First-principles data

Formula; Symmetry; measured; Functional; Result
orthorhombic bismuth tantalate; -; "BiTaO4 (P-1): band gap 2.77 eV (powder, UV-visible diffuse reflectance); BiTaO4 (phase not stated): band gap 2.7 eV"; hybrid DFT (HSE06); "theoretical smallest direct gap 4.49 eV; theoretical band-gap energy (incl. SOC) 4.18 eV"
ilmenite-type TiSnO3; R-3; -; hybrid DFT (HSE06); theoretical smallest direct gap 2.48 eV